Simulation summary

HSE06@PBE run on (010) Cd3SSeTe surface (Cm, #8), 8.7 Å film finished: calculated smallest direct gap = 2.286 eV
BLYP run on ScAl2N3 (P-3m1), (10-10) surface, 9.1 Å film finished: calculated smallest direct gap = 1.510 eV
revTPSS run on SnBiSbTe4 (R3m, #160), nanosheet, 1 layer finished: calculated smallest direct gap = 0.919 eV
LDA run on (100) MgZn4O5 surface (C2/m, #12), 17.4 Å film (remark: doubtful: the gap is so narrow that the bands may be crossed or inverted) finished: calculated smallest direct gap = 0.061 eV; vs experiment: Zn0.8Mg0.2O (alloy, Fm-3m): smallest direct gap = 4.73 eV (film, abstract says band gap)
HSE run on SnGeSTe (R3m), (11-20) surface, 4.2 Å film finished: calculated smallest direct gap = 1.841 eV
GLLB-SC run on α-GeS, nanosheet, 1 layer finished: calculated smallest direct gap = 3.056 eV; vs experiment: bulk GeS (Pnma): smallest direct gap = 1.6 eV (single crystal, room-temperature absorption)
HSE03 run on (11-20) CuPt-ordered InGaAs2 surface (R3m, #160), 10.4 Å film finished: calculated smallest direct gap = 1.352 eV; vs experiment: bulk Ga0.5In0.5As (alloy, F-43m): band gap = 0.81 eV
LDA run on WMoS4 (C2/m, #12) finished: calculated smallest direct gap = 1.518 eV; vs experiment: Mo0.5W0.5S2 (alloy, 2H, P63/mmc): smallest direct gap = 1.94 eV (80 K, reflectance spectroscopy)
r²SCAN run on HgZnSe2 (P3m1, #156) finished: calculated smallest direct gap = 0.238 eV
rSCAN run on CdCl2 (R-3m), sheet, 2 layers finished: calculated smallest direct gap = 4.340 eV; vs experiment: bulk CdCl2 (R-3m): band gap = 6.4 eV (single crystal, near-normal-incidence reflectance)
MS2 run on zinc-blende GaAs (F-43m), (110) surface, 16.3 Å film finished: calculated smallest direct gap = 1.018 eV; vs experiment: bulk GaAs (F-43m): band gap = 1.42 eV (300 K, bulk)
HSE run on (110) anatase TiO2 surface, 6.7 Å film finished: calculated smallest direct gap = 3.693 eV; vs experiment: bulk TiO2 (anatase, I41/amd): smallest direct gap = 3.5 eV